| crystal | symmetry | case | method | remark | result | lab value |
|---|---|---|---|---|---|---|
| delafossite LaCuO2 | R-3m | +3% uniaxial strain along [11-20] | LDA | without LO-TO splitting | highest-frequency Γ mode without LO–TO splitting 674 cm^-1 | unstrained LaCuO2 (3-layer polytype, R-3m): highest zone-centre phonon = 652 cm⁻¹ (powder, Raman) |
| LaYCd2 | Fm-3m | - | r2SCAN | - | mass density 6.607 g/cc; ⟨d<sub>NN</sub>⟩ 3.331 Å; cell parameter a 7.692 Å; mean distance between the cadmium site and the 8 closest atoms 3.331 Å | - |
| CdF<sub>6</sub>Sn | Fm-3m | cell parameters taken from CaSnF<sub>6</sub> | r2SCAN | - | theoretical lowest direct band-gap energy E<sub>dir</sub> 4.669 eV | - |
| Cd<sub>2</sub>MgS<sub>2</sub>Te | P3m1 | - | r2SCAN | - | orientationally averaged effective hole mass (harmonic average) 0.318 m0 | - |
| AuBa<sub>2</sub>CuO<sub>4</sub> | P4/mmm | - | MACE-MPA-0 (machine-learned potential) | without LO-TO splitting | highest-frequency Γ mode without LO–TO splitting 536 cm^-1 | - |
| CuHfSn | P-6m2 | - | optB88-vdW | - | average volume per atom 18.7 Å3/atom | - |
| CrSe<sub>2</sub> | Cmcm | - | PBEsol+DMFT | - | theoretical energy gap 0.26 eV | CrSe2 (1H (trigonal prismatic) monolayer, P63/mmc): band gap = 0.75 eV (monolayer, film, nanostructure, scanning tunneling spectroscopy) |
| AlMgZn | P-62m | - | HSE06 | - | N(E) within ~0.2 eV of E<sub>F</sub> 0.305 states/eV per atom | - |